Simulation summary

C8H10N2 in P21/c was studied in DFT-LDA, where its harmonic average of the effective mass of holes over crystal directions equals 1.633 m0.
YPt2Ge2 in P4/nmm, No. 129 (at p = 9 GPa) was studied in rev-vdW-DF2, where its N(E) within ~0.2 eV of EF equals 0.450 states/eV per atom.
Within MACE-MPA-0 (machine-learned potential), Ir2AgPt3Ni2Al8 in Amm2, No. 38 is found to have an E_f of -0.73 eV/atom.
Within rVV10, C10H8Cl2CuI2N2 in P-1 (+1.5% uniaxial strain along [100]) is found to have a net spin moment of 0.04 μB/atom.
Zr2SOH2Br2 in Pm (+1.2% shear strain between [100] and [010]) was studied in HSE06+D3, where its strong-absorption onset (α = 10 μm⁻¹) equals 3.689 eV, its optical reflectance for 589 nm light equals 18.06 %, its optical constant n at 589 nm equals 2.478, its absorption index k at 589 nm equals 0.000, its optical constant n at 193 nm equals 2.589 and its absorption index k at 193 nm equals 1.529.
VTiSe3Te in Cm, No. 8 was studied in r2SCAN+D3(BJ), where its E_f equals -0.95 eV/atom.
LiAlTiSe4 in I-4, No. 82 was studied in GGA-PBEsol, where its minimum optical phonon frequency ω_min at the Γ point (imaginary modes negative) equals 54.66 cm-1, its strong-absorption onset (α = 10 μm⁻¹) equals 1.935 eV, its optical reflectance for 589 nm light equals 33.14 %, its optical constant n at 589 nm equals 3.503, its absorption index k at 589 nm equals 0.824 and its optical constant n at 193 nm equals 1.907.
Cu6AlGe in P4/mmm, No. 123 was studied in r2SCAN+rVV10, where its volume equals 12.1 Å3/atom.
Within HSE06 hybrid DFT, Al6BAs7 in R3m (+0.75% biaxial strain in the (0001) plane) is found to have a strain component in the direction normal to (0001) of -0.352 %.
In6AsSb5 in Pmmm was studied in r2SCAN meta-GGA, where its optical reflectance for 589 nm light equals 76.04 %, its optical constant n at 589 nm equals 2.924 and its optical constant n at 193 nm equals 0.383.
1T-palladium diselenide (uniaxial strain ∥ [1-100]: +2%) was studied in DFT-LDA, where its optical reflectance for 589 nm light equals 69.78 %, its optical constant n at 589 nm equals 2.615, its absorption index k at 589 nm equals 4.641, its optical constant n at 193 nm equals 1.781 and its absorption index k at 193 nm equals 1.101.
Within RPA@PBEsol, Rh2CoIn in I4/mmm, No. 139 (remark: doubtful: it includes the strain energy of another functional's geometry) is found to have an E_f of -0.14 eV/atom.
Hf3Zr3PtCu in R3, No. 146 was studied in r2SCAN meta-GGA, where its volumetric mass density equals 11.20 g/cm^3, its mean nearest-neighbour distance equals 2.772 Å, its a equals 7.649 Å, its unit cell dimension c equals 9.371 Å and its average Cu-site bond length (12 nearest neighbors) equals 3.026 Å.
Within GAM, Zr4FeAl2O in P-3m1, No. 164 is found to have an E_f of -0.45 eV/atom.
A 2D sheet of cadmium dichloride (CdCl2) was studied in r2SCAN meta-GGA, where its electron affinity equals 3.74 eV.
Within DFT-LDA, ZrTiTe4 in P2/m (+2.4% biaxial strain in the (100) plane) is found to have a volume of 26.8 Å3/atom.
Sr3Cd2O5 in Immm, No. 71 was studied in r2SCAN meta-GGA, where its theoretical VBM–CBM gap equals 0.24 eV.
Within r2SCAN+D3(BJ), C6H6AlIO2 in P-1, No. 2 (at p = 2 GPa) (remark: doubtful) is found to have a harmonic average of the effective mass of holes over crystal directions of 2.535 m0.
Within r2SCAN+SOC, Ruddlesden-Popper Ba2SnO4 in I4/mmm is found to have a volume of 16.4 Å3/atom. Measurements on Ba2SnO4 (I4/mmm) find a volume of 16.17 Å³/atom (diffraction).
Within vdW-DF-C09, NbCdI4 in C2/m, No. 12 (remark: doubtful: a missing or small moment may come from starting with too little spin, or none) is found to have a N(E) within ~0.2 eV of EF of 0.717 states/eV per atom.
Within r2SCAN meta-GGA, PuIn2 in Cmmm (+2.25% biaxial strain in the (100) plane, other dimensions held) (remark: not the ground state; doubtful: it relaxed to a cell whose proportions differ from the given one's by over 8%) is found to have a N(E) within ~0.4 eV of EF of 1.296 states/eV per atom, a highest spin moment of any atom of 5.364 μ_B, a strain-induced change in total energy of 9.667 meV per atom and a mean in-plane normal stress in the tension-positive convention of 2.558 GPa.
Within r2SCAN meta-GGA, Mg4Zn3CdSe8 in C2 (+3% uniaxial strain along [001]) is found to have a theoretical minimum direct energy gap of 2.333 eV.
Zr2Te in P63/mmc, No. 194 (using the Ti2Te cell parameters) was studied in PET-OMat-S (machine-learned potential), where its modulus of rigidity (Hill average) equals 60.05 GPa, its polycrystalline Young's modulus (Hill) equals 163.2 GPa, its elastic stiffness c11 equals 230.3 GPa, its elastic stiffness c12 equals 162.6 GPa, its elastic stiffness c13 equals 154.3 GPa and its elastic stiffness c33 equals 352.1 GPa.
Within optB88-vdW, VNi3Se4 in P-42m, No. 111 is found to have a N(E) within ~0.2 eV of EF of 1.056 states/eV per atom.
Within rVV10, HfZrTi2V2Ru2 in P-4m2, No. 115 (remark: not the ground state) is found to have a N(E) within ~0.2 eV of EF of 1.234 states/eV per atom, a spin polarization around the Fermi energy of -30.48 % and a highest spin moment of any atom of 1.496 μ_B.
Within DFT-LDA, K2TaNbO6 in Cm, No. 8 (remark: doubtful) is found to have a theoretical minimum direct energy gap of 2.134 eV.
Pb6MoW3O18 in R3, No. 146 (using the Ba6MoW3O18 cell parameters) was studied in r2SCAN meta-GGA, where its mean nearest-neighbour distance equals 1.988 Å and its average Pb-site bond length (12 nearest neighbors) equals 3.001 Å.
Mn6Ga2Al in C2/m, No. 12 was studied in GGA-PBEsol (remark: doubtful), where its theoretical VBM–CBM gap equals 0.00 eV.
Within HSE06 hybrid DFT, Be2Ag4SiGeS8 in Amm2, No. 38 (remark: doubtful: it includes the strain energy of another functional's geometry) is found to have an E_f of -0.53 eV/atom.
Within HSE06 hybrid DFT, Ti2NbCo6Ni3 in R3m, No. 160 is found to have a N(E) within ~0.4 eV of EF of 0.482 states/eV per atom.
Within HSE06 hybrid DFT, CsCdCoH6 in P312, No. 149 (at p = 9 GPa) is found to have a volume of 11.5 Å3/atom.
Within AM05, CoPt3 in Pm-3m is found to have a N(E) within ~0.2 eV of EF of 1.363 states/eV per atom, a mean carrier speed at the Fermi energy of 3.390 10⁵ m/s, a spin polarization around the Fermi energy of -40.17 % and a highest spin moment of any atom of 1.894 μ_B. When it is measured, the ordered moment is 1.64 μB (Cu3Au type, for Co, atomically ordered).